Computed values

compound	symmetry	method	mean atomic volume [Å³/atom]	lab value
CrLiK$_2$Cl$_6$	P$\bar{3}$m1, No. 164	r2SCAN+U+rVV10	23.6	-
SnCa	Cmcm, No. 63	DFT (r2SCAN)	30.3	-
Sn$_2$In$_8$Zn	C2/m, No. 12	DFT (r2SCAN)	25.7	-
Mo$_5$V$_6$Ti	Cmmm, No. 65	DFT (r2SCAN)	14.4	-
Ti$_7$LiCs$_3$O$_{16}$	P1, No. 1	DFT (r2SCAN)	14.3	-
C$_{12}$H$_9$N$_5$PtS$_2$	P$\bar{1}$, No. 2	r2SCAN+rVV10	11.4	-
NpK$_2$O$_2$Br$_4$	C2/m, No. 12	r2SCAN+rVV10	27.9	-
C$_2$H$_{16}$N$_2$Na$_4$O$_{16}$P$_4$Zn	P$\bar{1}$, No. 2	r2SCAN+rVV10	9.1	volume 9.41 Å³/atom (diffraction)